Computed values

When NiCuSb2 in P-3m1 (+2% biaxial strain in the (11-20) plane) is calculated with GGA-PBEsol, the average volume per atom is 18.2 Å3/atom. When unstrained NiCuSb2 (P-3m1) is measured, the volume is 18.26 Å³/atom (diffraction).